Calculated properties

| Compound | Space group | System | Functional | Remark | Result | experimental value |
|---|---|---|---|---|---|---|
| KAlC2O6 | R-3 | - | r²SCAN | without LO-TO splitting | ω_max(Γ) 1455 cm^-1 | - |
| Zr2VFe3 | R-3m | at 16 GPa | MS-PBEl | doubtful | D(E) averaged from about 0.2 eV below to about 0.2 eV above EF 0.692 states/eV per atom; spin polarization around the Fermi energy -10.20 %; highest spin magnetic moment among all atomic sites 0.875 Bohr magnetons | - |
| Sr₂SeTe | R3̄m | - | r²SCAN | without LO-TO splitting | ω_max(Γ) 157 cm^-1 | - |
| Pd₂In₃ | P3̄m1 | ε_biax = -0.8% in the (0001) plane | PET-OMat-S (machine-learned potential) | - | V/N 20.6 Å³ per atom | - |
| In₄GaAsP₄ | Imm2 | - | r²SCAN | - | harmonic average of the effective mass of holes over crystal directions 0.166 m_e | - |
| Ba₂Cu₃Ag | Cm | - | SevenNet-0 (machine-learned potential) | - | V/N 27.1 Å³ per atom | - |
| Li2TlAsS4 | I-42m | - | GGA-PBEsol | - | compression modulus 31 GPa | - |
| Mg₃ZnAl₃Ge₂ | P6̄2m | - | r²SCAN | - | mass density 3.767 g cm⁻³; mean NN distance 2.650 Å; cell length a 6.727 Å; unit-cell parameter c 4.100 Å; mean bond length between the Zn site and its 9 nearest neighbours 2.669 Å | - |
| HfCu | P4/nmm | in the HfPd lattice | HSE06 | - | lowest zone-center optical phonon frequency (negative if imaginary) 112.3 cm^-1 | - |
| Tl2CdSnTe4 | I-42m | - | HSE06 | - | theoretical lowest direct bandgap 0.561 eV | - |
| InGaSeTe | P3m1 | ε_biax = -0.5% in the (0001) plane | LDA | - | strain energy per atom 0.470 meV per atom; mean biaxial stress (tension positive) -0.399 GPa | - |
| LiHfNO | P6̄m2 | - | RPA@r2SCAN | - | formation energy per atom -2.24 eV atom⁻¹ | - |
| Cd₄Zn₃S₆Se | R3m | +1% (0001) biaxial strain, out-of-plane dimension fixed | Stillinger-Weber (force field) | - | lowest zone-center optical phonon frequency (negative if imaginary) 33.73 cm^-1 | - |
| Hf₃MoRu₂ | P4/mmm | - | r²SCAN | - | ρ(300 K) 13.7 uOhm cm | - |
| TaMo2Pt | P42/mmc | - | r²SCAN | - | D(E) averaged from about 0.2 eV below to about 0.2 eV above EF 1.035 states/eV per atom | - |
| PbRu₂O₆ | P3̄1m | in the PbMn₂O₆ lattice | r²SCAN | - | lowest zone-center optical phonon frequency (negative if imaginary) -202.0 cm^-1 | - |
| TaPd | P4/nmm | +3% (001) biaxial strain, out-of-plane dimension fixed | EAM (force field) | doubtful: it relaxed to a cell whose proportions differ from the given one's by over 8%; without LO-TO splitting | ω_max(Γ) 141 cm^-1 | - |
| AgNi | Pm3̄m | - | HSE06 | - | theoretical Eg 0.00 eV | - |
| Zr₅Ir | Cmmm | - | PET-OMat-S (machine-learned potential) | - | formation energy per atom -0.25 eV atom⁻¹ | - |
| Nb3C2As | P63/mmc | - | r2SCAN+D3(BJ) | - | V/N 13.1 Å³ per atom | - |
| arsenic(III) selenide (As₂Se₃) | R3̄m | ε_biax = +3.6% in the (0001) plane | LDA | - | V/N 22.3 Å³ per atom | unstrained As2Se3 (P21/c): volume 25.93 Å³/atom (diffraction) |
| Si₃CGe₂ | I4̄m2 | uniaxially strained by -3.6% along [110] | GFN1-xTB (tight binding) | - | lowest zone-center optical phonon frequency (negative if imaginary) 82.30 cm^-1 | - |
| GaAlN₂ | R3m | +2% (0001) biaxial strain, out-of-plane dimension fixed | r²SCAN | - | theoretical lowest direct bandgap 2.949 eV | - |
| BaBi2S4 | R-3m | - | rVV10 | - | elastic stiffness constant C13 26.86 GPa; elastic stiffness constant C33 47.66 GPa; elastic stiffness constant C44 24.78 GPa; polycrystalline Poisson's ratio ν (Hill average) 0.271 | - |
| GaAlIn₃BAs₆ | Cm | - | GGA-PBEsol | - | shear modulus (VRH average) 33.48 GPa; polycrystalline Young's modulus (Hill) 85.88 GPa; frequency of the highest optical mode at Γ in the computed cell 583.3 cm^-1; energy relative to the composition-weighted average of GaAl₄BAs₆ and GaIn₄BAs₆ in their Cm forms -12.64 meV per atom; polycrystalline Poisson's ratio ν (Hill average) 0.283; Vickers hardness (empirical model) 5.055 GPa | - |
| Co₄Ni | Immm | +2.4% (100) biaxial strain, out-of-plane dimension fixed | MS0 | - | D(E) averaged from about 0.2 eV below to about 0.2 eV above EF 0.633 states/eV per atom; spin polarization around the Fermi energy -50.56 %; highest spin magnetic moment among all atomic sites 1.781 Bohr magnetons | - |
| Ba₂IrAgC | P4/mmm | - | rSCAN | - | D(E) averaged from about 0.2 eV below to about 0.2 eV above EF 0.437 states/eV per atom | - |
| CrMn2Pt | P4/mmm | - | PBEsol+DMFT | - | largest local d moment surviving at long times in the paramagnet 1.574 Bohr magnetons; maximum instantaneous local moment of a d shell 2.564 Bohr magnetons; quasiparticle mass enhancement factor m*/mb 3.157 | - |
| Cr₃Al | Pm3̄n | - | GGA-PBEsol | - | D(E) averaged from about 0.2 eV below to about 0.2 eV above EF 0.692 states/eV per atom | - |
| SrHe2TiF6 | Fm-3m | on the lattice of CaHe2TiF6 | r2SCAN+D3(BJ) | without LO-TO splitting | ω_max(Γ) 735 cm^-1 | - |
| Hf4CN3 | Pmmm | - | GGA-PBEsol | doubtful: two programs disagree under PBEsol | compression modulus 275 GPa | - |
| Al3As2Sb | Imm2 | +1.5% biaxial strain in the (010) plane | LDA | - | theoretical lowest direct bandgap 1.093 eV | - |